First-principles data

SrPbO2 (space group Pmc21) by DFT-LDA (remark: doubtful: it includes the strain energy of another functional's geometry) => ΔH_mix relative to PbO (Pbcm) and SrO (Pbcm) 10.75 meV atom⁻¹
Fr5HBr4 (space group I4/m) by PET-MAD-S 1.6 (machine-learned potential) => average volume per atom 46.7 Å³/atom
CaSn2 (space group P-3m1), +4.5% uniaxial strain along [11-20], other dimensions held by DFT-LDA => calculated Eg 0.00 eV
YSc2In3S6 (space group C2/m) by GGA-PBEsol (remark: doubtful) => electron effective mass m* 1.00 m_0
KAu2PSe4 (space group I222), at p = 1.5 GPa by HISS => calculated Eg 1.87 eV
RbCdYBrCl5 (space group P1) by GGA-PBEsol => Voigt–Reuss–Hill shear modulus 5.32 GPa, polycrystalline Young's modulus (Hill) 14.17 GPa, maximum phonon frequency at Γ (simulation cell) 258.0 cm^-1, ΔH_mix relative to RbCdYBr6 (P312) and RbCdYCl6 (P312) -0.597 meV atom⁻¹, Poisson's ratio νH in the Hill approximation 0.332, longitudinal wave speed cL in a polycrystal 2.628 km/s
PbF4 (space group I4/mmm), +1% biaxial strain in the (001) plane by DFT-LDA => strain-induced change in total energy 2.117 meV atom⁻¹, average of the two in-plane principal stresses (tension taken as positive) 2.509 GPa
Ti2PtAl3 (space group R-3m) by HSE06 hybrid DFT (remark: doubtful: a missing or small moment may come from starting with too little spin, or none) => electronic density of states near the Fermi level (within about 0.2 eV) 0.539 states/eV per atom
V4ZnC2P (space group P-6m2) by GGA-PBEsol => bulk modulus B0 195 GPa
Al4PAsSb2 (space group Pmm2) by SevenNet-l3i5 (machine-learned potential) => formation energy -0.34 eV/atom
alpha-tin, under biaxial strain of +2.4% in the (001) plane, other dimensions fixed by HSE06 hybrid DFT (remark: doubtful) => calculated Eg 0.21 eV [experiment: unstrained Sn (α, Fd-3m): band gap = 0.0 eV (300 K)]
beta-cristobalite silicon dioxide (space group I-42d) by sX-LDA => calculated Eg 7.39 eV [experiment: SiO2 (quartz, P3121): band gap = 9.0 eV (approximate)]
Ta2VB4 (space group Immm) by r2SCAN meta-GGA => formation energy -0.79 eV/atom
NiCu2 (space group P-3m1) by GGA-PBEsol (remark: without LO-TO splitting) => highest phonon wavenumber at q = 0 (without LO–TO splitting) 265 cm^-1
LiYC (space group F-43m) by r2SCAN meta-GGA => formation energy -0.31 eV/atom
Ni2GaAl (space group P4/mmm) by PET-OMat-S (machine-learned potential) => formation energy -0.51 eV/atom
Na2SrPbI6 (space group R3) by HSE06+BSE => ground-state direct-exciton binding energy 0.698 eV, lowest bright exciton energy 3.532 eV, n at 589 nm including e–h interaction 2.353
hcp palladium by vdW-DF3-opt1 (remark: doubtful) => mean Fermi speed 2.286 10⁵ m/s
hcp Cd (space group P63/mmc), at 3 GPa by HSE06 hybrid DFT => average volume per atom 21.3 Å³/atom [experiment: Cd (P63/mmc) at ambient pressure: volume = 21.59 Å³/atom (diffraction)]
In2AlP2As (space group I-4m2), at p = 2 GPa by DD-RSH-CAM => calculated Eg 1.78 eV
MgScCu2 (space group Fm-3m), under biaxial strain of -1% in the (111) plane by HSE06 hybrid DFT => electronic density of states near the Fermi level (within about 0.2 eV) 0.556 states/eV per atom, mean Fermi speed 6.040 10⁵ m/s, strain-induced change in total energy 1.785 meV atom⁻¹, average of the two in-plane principal stresses (tension taken as positive) -1.718 GPa
CsRbCaCl4 (space group I4mm), under biaxial strain of -2.4% in the (001) plane by DFT-LDA => strain-induced change in total energy 7.705 meV atom⁻¹, average of the two in-plane principal stresses (tension taken as positive) -1.757 GPa
CSi2 (space group C2/m) by HSE06 hybrid DFT => electronic density of states near the Fermi level (within about 0.2 eV) 0.110 states/eV per atom
Sc3Co6ZnIn2 (space group C2/m) by HISS+SOC => average volume per atom 14.1 Å³/atom
Mg2ScWS5O (space group P1) by r2SCAN meta-GGA => electronic density of states near the Fermi level (within about 0.4 eV) 0.292 states/eV per atom, maximum phonon frequency at Γ (simulation cell) 622.8 cm^-1, ΔH_mix relative to Mg2ScWO6 (R3) and Mg2ScWS6 (R3) 54.60 meV atom⁻¹
Ni3ZnAl2 (space group P4/mmm) by GAM (remark: without LO-TO splitting) => highest phonon wavenumber at q = 0 (without LO–TO splitting) 335 cm^-1
Ta3W2Ni (space group P4/mmm) by GGA-PBEsol => average volume per atom 15.8 Å³/atom
Sr4Ir4CdInSi2 (space group I4mm) by r2SCAN meta-GGA => electronic density of states near the Fermi level (within about 0.4 eV) 0.375 states/eV per atom
D0a TiCu3, -1% axial strain in the [100] direction by GGA-PBEsol => electronic density of states near the Fermi level (within about 0.2 eV) 0.645 states/eV per atom, strain-induced change in total energy 0.945 meV atom⁻¹, longitudinal stress in uniaxial tension (+) or compression (−) -2.536 GPa
W3TaSe4Te4 (space group Pmm2) by rMGGAC => calculated Eg 0.00 eV
Sn2S2SeTe (space group P3m1), -0.5% uniaxial strain along [1-100] by rVV10 => average volume per atom 26.6 Å³/atom
Ta2TiMoP4 (space group Pmm2) by GGA-PBEsol => calculated Eg 0.00 eV